First-principles data

Al3RhRu2 (space group P4/mmm), (110) face, d_slab = 8.4 Å by HISS+SOC → calculated band gap 0.0 eV
EuZn2Sn2 (space group P4/nmm), (100) surface, 9.1 Å film by HSE06 → calculated band gap 0.0 eV
Br2CdI2Pb (space group C2/m), sheet, 4 monolayers by PBEsol+D3(BJ) → calculated band gap 2.5 eV
Pt5PdZn4 (space group P4/mmm) by HISS → calculated band gap 0.0 eV
PSb2Y3 (space group I4/mmm) by r2SCAN+SOC → calculated band gap 0.0 eV
Sc2Te3 (space group R-3c) by SCAN+rVV10 → calculated band gap 0.5 eV
AsGa2Sb (space group C2/m) by r2SCAN → calculated band gap 0.0 eV [experiment: GaAs0.5Sb0.5 (alloy, F-43m): band gap 0.81 eV]
AsSbY2 (space group P6_3/mmc), (11-20) face, d_slab = 8.3 Å by HSE06 → calculated band gap 0.4 eV
GeLa6Se5 (space group C2/m), (010) face, d_slab = 6.4 Å by HISS → calculated band gap 0.0 eV
BV (space group I4_1/amd), (110) face, d_slab = 6.3 Å by PBEsol → calculated band gap 0.0 eV [experiment: bulk BV (Cmcm): band gap 0 eV (metallic, no gap)]
I4TiZr (space group Cm), sheet, 2 monolayers by HSE06+D3 → calculated band gap 0.5 eV
AuIn2NiPd (space group P3m1), (11-20) face, d_slab = 4.3 Å by HISS → calculated band gap 0.0 eV
SiTe (space group Cmc2_1), sheet, 2 monolayers by optPBE-vdW → calculated band gap 0.3 eV [experiment: bulk SiTe (amorphous): optical gap 1.24 eV (mobility edge to mobility edge transition, pump-probe reflectivity)]
Pb2Se3Sn (space group Cmmm), (100) face, d_slab = 9.1 Å by SCAN+rVV10 → calculated band gap 0.5 eV [experiment: Pb2Se3Sn (alloy, Fm-3m): band gap 0.1 eV (film, doped, 2 K, infrared Landau-level magneto-spectroscopy)]
SrMgH4 (space group Cmc21), (010) surface, 13.3 Å film by sX-LDA → calculated band gap 3.3 eV
CoPTi (space group Pnma), (010) face, d_slab = 7.0 Å by MS1 → calculated band gap 0.0 eV